DFT results

## GaAlNP [P3m1]
DFT (LDA) results
V/N: 15.2 Å3/atom

## Li2FeTe2 [P-4m2]
PET-OMat-S (machine-learned potential) results
remark: not the ground state
V/N: 25.9 Å3/atom

## CaHfS3 (calcium hafnium sulfide) [P3m1]
DFT (LDA) results
V/N: 20.5 Å3/atom

## Al3B5N8 [Amm2], pressurized to 6 GPa
MACE-MPA-0+D3(BJ) (machine-learned potential) results
V/N: 9.5 Å3/atom

## GaB2N2As [P3m1], pressurized to 5 GPa
DFT (LDA) results
V/N: 9.9 Å3/atom

## Sr2Sn2As3Cl3 [Cm]
DFT-PBE results
V/N: 29.3 Å3/atom

## La3Al [Pm-3m]
PET-OMat-S (machine-learned potential) results
V/N: 30.8 Å3/atom

## LuScSi2O7 [C2]
DFT-PBEsol results
V/N: 11.9 Å3/atom

## MoW2N3 [I4/mmm], pressurized to 2 GPa
DFT-PBE results
V/N: 10.3 Å3/atom

## B2 TiZn
SevenNet-l3i5 (machine-learned potential) results
V/N: 15.6 Å3/atom

## Pb3Ti2SnO9 [P4/mmm]
MACE-MPA-0 (machine-learned potential) results
V/N: 13.0 Å3/atom

## InTe (indium monotelluride) [P63/mmc]
r2SCAN+D3(BJ) results
V/N: 30.0 Å3/atom
experiment: InTe (Fm-3m): volume = 29.22 Å³/atom (diffraction)

## Cu6TaNbS8 [P-42m]
PET-OMAD-S (machine-learned potential) results
V/N: 20.0 Å3/atom

## SrMn2As2 [P-3m1], no spin
DFT-PBEsol results
V/N: 18.7 Å3/atom

## PtSSe [P3m1], ε_[1-100] = +1%, uniaxial
PBE+D3(BJ) results
V/N: 18.4 Å3/atom

## Ruddlesden-Popper Sr2ZrO4 [I4/mmm], ε_[001] = -2.4%, uniaxial
rigid-ion Morse (force field) results
V/N: 15.6 Å3/atom

## chalcopyrite AgAlSe2 [I-42d]
PBE+D3(BJ) results
V/N: 24.5 Å3/atom
experiment: volume = 23.83 Å³/atom (diffraction)

## SnGeO2 [Imma]
r2SCAN+rVV10 results
V/N: 15.5 Å3/atom

## Bi2TaNbO8 [Pm], ε_[100] = +3%, uniaxial
DFT-PBEsol results
V/N: 14.3 Å3/atom

## Zr2SSe3 [P3m1]
MACE-MPA-0+D3(BJ) (machine-learned potential) results
V/N: 24.0 Å3/atom

## Ge3C [P63mc]
DFT-PBE results
V/N: 17.7 Å3/atom

## HfTa2Nb2N5 [I4mm], biaxially strained by +0.8% in the (001) plane
DFT-PBEsol results
V/N: 10.8 Å3/atom

## Y2Ga3N5 [Immm]
DFT-r2SCAN results
V/N: 11.8 Å3/atom

## rocksalt lead selenide [Fm-3m], pressurized to 4 GPa
r2SCAN+rVV10 results
V/N: 27.2 Å3/atom
experiment: PbSe (Fm-3m) at ambient pressure: volume = 28.67 Å³/atom (298 K, diffraction)

## SnSi2CGe2 [P3m1]
DFT-PBE results
remark: doubtful: the cell's symmetry or starting geometry may have kept it from a lower structure
V/N: 20.3 Å3/atom

## Be4I5Br3 [P1], pressurized to 1 GPa
PBE+D3(BJ) results
V/N: 28.6 Å3/atom

## AlN (aluminum nitride) [F-43m]
AM05 results
V/N: 10.5 Å3/atom
experiment: AlN (P63mc): volume = 10.43 Å³/atom (diffraction)

## zincblende SiSn
DFT-PBEsol results
V/N: 26.9 Å3/atom

## Sn5SiGe6 [P3m1], biaxially strained by -1% in the (11-20) plane
DFT-PBEsol results
V/N: 27.0 Å3/atom

## InAlSb2 [Cm], biaxially strained by -1% in the (100) plane
DFT-PBE results
V/N: 25.7 Å3/atom

## HfSnGeSiO8 [P-1]
PET-MAD-S 1.6 (machine-learned potential) results
V/N: 10.4 Å3/atom

## wurtzite silicon carbide
AM05 results
V/N: 10.3 Å3/atom
experiment: volume = 10.34 Å³/atom (diffraction)